DFT results

Within GGA-PBEsol, VTa3O10 (Pm) (-1.5% (100) biaxial strain) is found to have a frequency of the lowest Γ-point optical mode (negative values denote imaginary frequencies) of -60.65 1/cm.
Within SevenNet-l3i5 (machine-learned potential), FeMnSr2O6 (P4/mmm) is found to have a frequency of the lowest Γ-point optical mode (negative values denote imaginary frequencies) of 72.02 1/cm.
ordered Si0.125Ge0.875 (P-43m) (-1% (110) biaxial strain) was studied in GFN1-xTB (tight binding), where its frequency of the lowest Γ-point optical mode (negative values denote imaginary frequencies) equals 56.25 1/cm.
Within GGA-PBE, CaReSbBi (I4/mmm) is found to have a frequency of the lowest Γ-point optical mode (negative values denote imaginary frequencies) of -98.43 1/cm.
Within PET-OMat-S (machine-learned potential), SnCuNi2 (Amm2) is found to have a frequency of the lowest Γ-point optical mode (negative values denote imaginary frequencies) of 79.63 1/cm.
Within MACE-MPA-0 (machine-learned potential), alpha-W2C (P-3m1) (+0.8% (0001) biaxial strain) is found to have a frequency of the lowest Γ-point optical mode (negative values denote imaginary frequencies) of 78.63 1/cm.
Within PET-OMat-S (machine-learned potential), Zn6SSe2Te3 (P3m1) is found to have a frequency of the lowest Γ-point optical mode (negative values denote imaginary frequencies) of 27.04 1/cm.
Ta2ZrCdO8 (Cm) was studied in SevenNet-0+D3(BJ) (machine-learned potential), where its frequency of the lowest Γ-point optical mode (negative values denote imaginary frequencies) equals 74.07 1/cm.
GaAlCdTe4 (I-4) was studied in SevenNet-l3i5 (machine-learned potential), where its frequency of the lowest Γ-point optical mode (negative values denote imaginary frequencies) equals 48.00 1/cm.
Within revPBE, tetragonal WSi2 is found to have a frequency of the lowest Γ-point optical mode (negative values denote imaginary frequencies) of 256.0 1/cm.
TaMoC2 (P4/mmm) was studied in PET-OMat-S (machine-learned potential), where its frequency of the lowest Γ-point optical mode (negative values denote imaginary frequencies) equals 71.43 1/cm.
Within EAM (force field), Fe2CoNi (P2/m) is found to have a frequency of the lowest Γ-point optical mode (negative values denote imaginary frequencies) of 76.88 1/cm.
cubic LaH2 (uniaxial [001] strain of -0.75%) was studied in GGA-PBE, where its frequency of the lowest Γ-point optical mode (negative values denote imaginary frequencies) equals 788.3 1/cm.
GaAgCs2Cl6 (P-3m1) (uniaxially strained by +2.4% along [0001], zero transverse strain) was studied in SevenNet-l3i5+D3(BJ) (machine-learned potential), where its frequency of the lowest Γ-point optical mode (negative values denote imaginary frequencies) equals 24.96 1/cm.
Ni3PdSi4 (Pm) was studied in GFN1-xTB (tight binding) (remark: doubtful: it relaxed to a cell whose proportions differ from the given one's by over 8%), where its frequency of the lowest Γ-point optical mode (negative values denote imaginary frequencies) equals 69.65 1/cm.
ZnBa3P2S (P4/mmm) was studied in GGA-PBE, where its frequency of the lowest Γ-point optical mode (negative values denote imaginary frequencies) equals 31.88 1/cm.
HfZrO4 (P-4m2) was studied in PET-OMat-S (machine-learned potential), where its frequency of the lowest Γ-point optical mode (negative values denote imaginary frequencies) equals 73.43 1/cm.
TaAs (I41md) (-2.25% biaxial strain in the (001) plane) was studied in SevenNet-0+D3(BJ) (machine-learned potential), where its frequency of the lowest Γ-point optical mode (negative values denote imaginary frequencies) equals 86.63 1/cm.
CdSiP2 (P-4m2) (at 2 GPa) was studied in MACE-MPA-0 (machine-learned potential), where its frequency of the lowest Γ-point optical mode (negative values denote imaginary frequencies) equals 70.49 1/cm.
Within MACE-MPA-0 (machine-learned potential), MgFeCo2 (P4/mmm) is found to have a frequency of the lowest Γ-point optical mode (negative values denote imaginary frequencies) of 156.0 1/cm.
Au3Ag3Sb2 (R3m) was studied in PET-OMat-S (machine-learned potential), where its frequency of the lowest Γ-point optical mode (negative values denote imaginary frequencies) equals -36.79 1/cm.
TlMo6Te8 (R-3) was studied in PET-OMat-S (machine-learned potential), where its frequency of the lowest Γ-point optical mode (negative values denote imaginary frequencies) equals 31.33 1/cm.
WS2 (P63/mmc) was studied in PBE+D3(BJ), where its frequency of the lowest Γ-point optical mode (negative values denote imaginary frequencies) equals 30.19 1/cm, its direction-averaged optical dielectric constant equals 11.61 and its isotropically averaged refractive index n(λ → ∞) equals 3.407. Experiment gives it a refractive index of 2.44 (layered, uniaxial, at 1550 nm, along c, spectroscopic ellipsometry). Experiment gives WS2 (3R, R3m) an electronic permittivity of 19 (in the basal plane, 298 K, derived from reflectance at 0.83 um).
Within MACE-MPA-0 (machine-learned potential), ZrTi3Si4 (Pmm2) is found to have a frequency of the lowest Γ-point optical mode (negative values denote imaginary frequencies) of 86.33 1/cm.
Within PET-OMat-S (machine-learned potential), Ag5NBr2 (R-3m) is found to have a frequency of the lowest Γ-point optical mode (negative values denote imaginary frequencies) of -88.86 1/cm.
tetragonal SiS2 (uniaxial [100] strain of -4.5%) was studied in SevenNet-l3i5 (machine-learned potential), where its frequency of the lowest Γ-point optical mode (negative values denote imaginary frequencies) equals 100.6 1/cm.
Within GGA-PBE, yuanjiangite (SnAu) is found to have a frequency of the lowest Γ-point optical mode (negative values denote imaginary frequencies) of 48.30 1/cm.
Within GGA-PBEsol, LaLuO3 (P3m1) (on the lattice of YLuO3) is found to have a frequency of the lowest Γ-point optical mode (negative values denote imaginary frequencies) of 116.4 1/cm, a direction-averaged optical dielectric constant of 4.738, an isotropically averaged refractive index n(λ → ∞) of 2.177 and an extraordinary minus ordinary refractive index of -0.030.
cubic diamond (C) (uniaxial [001] strain of -1%) was studied in vdW-DF-cx, where its frequency of the lowest Γ-point optical mode (negative values denote imaginary frequencies) equals 1317 1/cm.
Na2O (Pn-3m) (keeping the Ag2O lattice) was studied in GGA-PBEsol, where its frequency of the lowest Γ-point optical mode (negative values denote imaginary frequencies) equals -150.2 1/cm.
Within rVV10, ReO3-type WO3 is found to have a frequency of the lowest Γ-point optical mode (negative values denote imaginary frequencies) of -255.4 1/cm.
cubic perovskite BaLiF3 was studied in r²SCAN, where its frequency of the lowest Γ-point optical mode (negative values denote imaginary frequencies) equals 138.6 1/cm, its direction-averaged optical dielectric constant equals 2.503, its isotropically averaged refractive index n(λ → ∞) equals 1.582 and its extraordinary minus ordinary refractive index equals 0.000. Measurements on it find a refractive index of 1.544 (at 632.8 nm).